Computed values

* MnCaLi3N3 (space group #148), Cu_{Ca} defect, substituted fraction x = 1/4: DFT (PBEsol) (remark: doubtful: it includes the strain energy of another functional's geometry) ΔE_sub 4.01 eV
* WZ InP, (11-20) surface plane, 4.2 Å thick: r2SCAN meta-GGA conduction band minimum below the vacuum level 3.50 eV [experiment: InP (F-43m): electron affinity 4.48 eV]
* CsAsF6 (space group #148), (11-20) surface plane, 11.1 Å thick: DFT (PBE) (remark: doubtful: it includes the strain energy of another functional's geometry) surface energy σ 0.04 J m-2
* Pt2Si (space group #157), Pd_{Pt} defect (11-fold site), substituted fraction x = 1/18: MACE-MPA-0 (machine-learned potential) ΔE_sub -0.32 eV
* PtNi2CoHf2Si4 (space group #8): DFT (PBEsol) net magnetization 0.04 μB/atom
* Ga5AlAs6 (space group R3), Si substituting for As (site 3 of 4), 1 in 12: DFT (PBE) lattice parameter a 6.986 Å, cell length c 20.10 Å, average distance from the impurity site to the 4 nearest atoms 2.428 Å, ΔV/V (per-atom volumes) -0.260 %
* Au3Ag3In2 (space group P2), neutral Ag-on-Au antisite (next to 6 Ag and 6 Au), 32-atom cell: r2SCAN meta-GGA average DOS within approximately ±0.4 eV of the Fermi level 0.276 states/eV per atom
* Zn2CdTe3 (space group #156), Cu_{Zn} defect (site 1 of 2), substituted fraction x = 1/8: r2SCAN meta-GGA lattice parameter a 4.386 Å, cell length c 10.91 Å, average distance from the impurity site to the 4 nearest atoms 2.593 Å, ΔV/V (per-atom volumes) -1.366 %
* IrLaSi3 (space group #107), As_{Si} defect (5-fold site), substituted fraction x = 1/15: r2SCAN meta-GGA ΔE_sub -0.19 eV
* Sn2ReMoS8 (space group #25), Bi_{Sn} defect (site 2 of 2), substituted fraction x = 1/4: PBE+D3(BJ) ΔE_sub 0.69 eV
* NbS2 (space group P63/mmc), sheet, 2 layers: DFT (PBEsol) WF 6.16 eV
* Hf2Ta2NbC5 (space group C2/m), B substituting for C (next to 1 Hf, 2 Nb and 3 Ta), 1 in 15: rev-vdW-DF2 (remark: doubtful: it includes the strain energy of another functional's geometry) ΔE_sub 0.29 eV
* Bi3CoMnSb (space group #6): DFT (PBEsol) net magnetization 0.44 μB/atom
* GaInB2N4 (space group #6): DFT-LDA effective mass of electrons 0.38 m₀
* YAlO3 (space group #156), (11-20) surface plane, 8.3 Å thick: DFT (PBEsol) mean nearest-neighbor separation 1.881 Å, film thickness (nucleus to nucleus) 6.948 Å, separation of the closest pair of atoms 1.698 Å
* ε-MoO3, freestanding sheet, 2 ML: vdW-DF-cx E_vac − E_VBM 8.28 eV [experiment: MoO3 (Pnma): ionisation energy 9.5 eV]
* RuNi (space group #123), (110) surface plane, 5.4 Å thick: r2SCAN meta-GGA WF 4.80 eV
* β-Si3N4: DFT-LDA (remark: doubtful: it includes the strain energy of another functional's geometry) ΔEf -1.62 eV/atom [experiment: formation enthalpy -828 kJ/mol (powder, 298.15 K, fluorine combustion calorimetry)]
* SbBr3 (space group #148), Sn_{Sb} defect, substituted fraction x = 1/8: HSE06@PBE calculated maximum gap around the Fermi energy 1.825 eV, calculated energy gap between occupied and unoccupied states 0.851 eV, cell spin magnetic moment 1 Bohr magnetons, largest atomic spin magnetic moment 0.213 Bohr magnetons
* Zn3SSeTe (space group P3m1), neutral Te vacancy, 24-atom cell, from the pure elements: DFT-LDA (remark: doubtful: it includes the strain energy of another functional's geometry) E_form 3.65 eV
* Au (space group #229), (111) surface plane, 7.5 Å thick: DFT (PBEsol) surface energy σ 1.28 J m-2 [experiment: Au (fcc, Fm-3m): mean surface energy 1.4 J/m²]
* MoSTe (space group #186), W_{Mo} defect, substituted fraction x = 1/8: PBE+D3(BJ) ΔE_sub 0.39 eV
* Nb3MoCN2 (space group I4mm), (100) surface, 4.4 Å film: r2SCAN meta-GGA surface energy σ 1.47 J m-2
* AlInO3 (space group #161), Ge_{Al} defect, substituted fraction x = 1/8: DFT-LDA (remark: doubtful: it includes the strain energy of another functional's geometry) ΔE_sub 5.19 eV